First-principles data

## SbNi3F12 (space group Im-3m)
r2SCAN results
magnetization M: 0.31 Bohr magnetons per atom

## trigonal Ge2Si3Sn (space group P3m1), biaxially strained by +3.6% in the (0001) plane, cell otherwise fixed
WC results
calculated band gap: 0.00 eV

## trigonal Ga4S2SeTe (space group P3m1)
HSE06@PBE results
calculated smallest valence-to-conduction band gap at the same k-point: 0.942 eV

## YScAl2N4 (space group Pmm2), -4.5% uniaxial strain along [100]
PBEsol results
effective mass of electrons: 0.32 m0

## hexagonal AsBGaN (space group P-6m2)
r2SCAN+D4 results
remark: without LO-TO splitting
highest-frequency Γ mode without LO–TO splitting: 939 cm^-1

## hexagonal S2W (space group P6_3/mmc), +3% strain applied along the [1-100] axis
LDA results
strain energy E_s: 11.34 meV per atom
σ_uniaxial (tensile > 0): 7.038 GPa

## orthorhombic Mo3S8W (space group Imm2), +1.5% strain along [001], no Poisson relaxation
GFN1-xTB (tight binding) results
effective mass of electrons: 0.80 m0

## layered hexagonal AlN (space group P63/mmc)
SevenNet-l3i5 (machine-learned potential) results
V/N: 9.9 Å^3/atom
observed: AlN (P63mc): volume = 10.43 Å³/atom (diffraction)

## orthorhombic Au8GdSn3Sr2 (space group Pnnm)
PBE+U results
a-axis lattice constant: 9.838 Å
lattice constant b: 14.08 Å
unit-cell edge length c: 4.769 Å

## CdZnSSe (space group P3m1), +3% biaxial strain in the (11-20) plane, other dimensions held
HSE06@PBE results
calculated band gap: 1.36 eV
observed: Cd0.5Zn0.5S0.5Se0.5 (wurtzite, P63mc): band gap = 2.45 eV (film, 300 K, optical transmission)

## wurtzite AlP
SevenNet-0 (machine-learned potential) results
V/N: 20.8 Å^3/atom

## awaruite (FeNi3)
PBE results
density of states within about 0.2 eV of the Fermi energy: 0.766 states/eV per atom
average band velocity magnitude at E_F: 3.165 10⁵ m/s
spin polarisation in the vicinity of the Fermi level: -60.83 %
maximum site-projected spin moment: 2.899 Bohr magnetons
observed: ordered moment = 3 μB (for Fe, ordered alloy, approximate value, neutron scattering)

## tetragonal Fe2O6PbSn (space group P4/mmm)
PET-OMat-S (machine-learned potential) results
elastic stiffness coefficient c44: 73.89 GPa

## cubic CsLiO6Ta2 (space group Fm-3m), at 2.5 gigapascals
PBEsol results
Poisson's ratio (Hill): 0.254
polycrystalline longitudinal sound velocity: 7.005 km/s
transverse acoustic velocity v_T in polycrystalline form: 4.022 km/s
Debye temperature derived from elastic moduli: 567.7 K

## monoclinic MgSe4Zn3 (space group Cm)
vdW-DF2 results
V/N: 26.6 Å^3/atom

## tetragonal DyN2Y (space group P4/mmm)
MACE-MPA-0 (machine-learned potential) results
V/N: 14.8 Å^3/atom